Simulation summary

crystal	space group	system	method	result	expt.
CaIn3Pd4Sr2	C222	yttrium-on-strontium substitution, substituted fraction x = 1/6	GGA-PBEsol	density of states within about 0.4 eV of the Fermi level 0.577 states/eV per atom	-
MgNb2O6	P21/c	-	DD-PBE0+SOC	computed widest gap near the Fermi level 4.909 eV; computed gap between filled and empty levels 4.909 eV	MgNb2O6 (Pbcn): optical gap 4.2 eV (single crystal, 15 K, optical absorption edge)